First-principles data

Crystal  Space group  System  Method  Remark  Result  experimental value
ZrOs2  P63/mmc  neutral Os vacancy (6-fold site), 36-atom cell  PBE  -  mean outward NN displacement Δr around the defect -0.048 Å; maximum atomic displacement in the host lattice 0.049 Å  -
orthorhombic FeIr2Ni4Ge  Pmmm, #47  Cu_Ni center, with 6.25% copper and -0.5% equibiaxial strain parallel to (100) in the ordered crystal's frame  PBE  -  D(E) averaged from about 0.4 eV below to about 0.4 eV above EF 0.895 states/eV per atom; electron spin polarization in an energy window around EF -17.66 %; net spin magnetization integrated over the cell 21.41 μB; largest local spin magnetic moment μ_spin 2.864 μB  -
InGaSeTe  -  2D sheet  HSE06@PBE  doubtful  EA 3.99 eV  -
alpha-GaGeTe  -  -  SevenNet-0+D3(BJ) (machine-learned potential)  -  atomic volume 28.1 A^3/atom  -
hexagonal Hg3AsSe3SI  P63mc, #186  2D sheet, 3-layer  PBEsol+D3(BJ)  -  hole effective mass mh* harmonically averaged over directions 0.547 m₀  -
In8TeSSe6  Cm  neutral Se vacancy (site 2 of 6), 32-atom cell  HSE06@PBE  -  calculated widest gap in the density of states around EF 0.655 eV; calculated E_LUMO − E_HOMO 0.655 eV  -
rhombohedral BaHfN2  R3m, #160  (11-20)-oriented surface, 7.3 Å thick  HSE06  -  calculated direct gap Eg,dir 1.377 eV  bulk BaHfN2 (P4/nmm): smallest direct gap = 2.18 eV (298 K, diffuse reflectance)
hexagonal SrAlSi  P-6m2, #187  Cd_Al center, 1 of 8 replaced  PBEsol  -  D(E) averaged from about 0.4 eV below to about 0.4 eV above EF 0.378 states/eV per atom  -
tetragonal Ba3SiO5  I4/mcm, #140  -  PBEsol  -  atomic volume 16.6 A^3/atom  volume = 16.62 Å³/atom (diffraction)
cubic YTh3N4  Pm-3m, #221  -  PET-MAD-S 1.6 (machine-learned potential)  -  bulk modulus K 161 GPa  -
orthorhombic Sc2ZrAs2Se2  Pmmm, #47  -  PBEsol  -  D(E) averaged from about 0.4 eV below to about 0.4 eV above EF 0.365 states/eV per atom  -
CoWP  Pnma  (010) surface, 7.4 Å film  rev-vdW-DF2  doubtful: it includes the strain energy of another functional's geometry  E_surf 2.88 J m-2  -
Ni3Fe  I4/mmm  -  PBE  -  D(E) averaged from about 0.4 eV below to about 0.4 eV above EF 0.974 states/eV per atom; electron spin polarization in an energy window around EF -57.96 %; largest local spin magnetic moment μ_spin 2.842 μB  Ni3Fe (Cu3Au type, Pm-3m): ordered moment = 2.99 μB (for Fe, ordered state)
monoclinic WMoTeSSe2  Pm, #6  -  optB88-vdW  doubtful  electron band mass 0.57 m₀  -
trigonal SnCd2Se2Te  P3m1, #156  S_Se center (next to 3 Cd and 3 Sn), 1 of 8 replaced  PBE  doubtful: it includes the strain energy of another functional's geometry  substitutional energy 0.06 eV  -
Ge2SiN4  P21/m  (010) surface, 7.6 Å film  HSE06@PBE  -  calculated direct gap Eg,dir 2.174 eV  -